Calculated properties

When Ge1 In1 Zn1 (P4/nmm) is calculated with PET-OMAD-S (machine-learned potential), the frequency of the lowest Γ-point optical mode (negative values denote imaginary frequencies) is -30.14 cm⁻¹. We ran rev-vdW-DF2 on Ag3 Ge1 S4 (I-42m) and found that its average volume per atom is 22.8 Å³/atom. We ran GGA-PBEsol on Ti5Te (Cmmm) and found that its formation energy from the elements is -0.23 eV/atom. We ran r²SCAN on ZnTlAlSe3Te (P1) (-1.5% biaxial strain in the (001) plane) (remark: without LO-TO splitting) and found that its highest-frequency Γ mode without LO–TO splitting is 357 cm⁻¹. We ran SevenNet-l3i5 (machine-learned potential) on N2 O1 Ti2 (I4/mmm) and found that its average volume per atom is 14.4 Å³/atom. When Cu3PS4 (P-43m) is calculated with MS2, the average volume per atom is 17.3 Å³/atom. In experiments on Cu3PS4 (Pmn21), the volume is 17.52 Å³/atom (diffraction). When TiIrRhAl6 (P4mm) is calculated with MS-PBEl, the theoretical bandgap energy is 0.00 eV. When Re1 S3 Se1 V1 (P3m1) is calculated with rVV10, the single-crystal elastic constant C33 is 77.79 GPa, the single-crystal elastic constant C44 is 16.01 GPa and the ν (Hill average) is 0.262. When monoclinic zirconia (P2₁/c) is calculated with GGA-PBEsol, the formation energy from the elements is -3.52 eV/atom. In the lab, it shows a formation enthalpy of -262.7 kcal/mol (baddeleyite). When Ga1 N1 O2 Zn2 (Cmc2₁) is calculated with r²SCAN, the average volume per atom is 11.7 Å³/atom. We ran SevenNet-0 (machine-learned potential) on Cd1 Cu2 Ge1 S3 Se1 (Cm) and found that its frequency of the lowest Γ-point optical mode (negative values denote imaginary frequencies) is 52.19 cm⁻¹. We ran r²SCAN on Al3 As1 In1 Sb3 (P3m1) and found that its average volume per atom is 29.1 Å³/atom.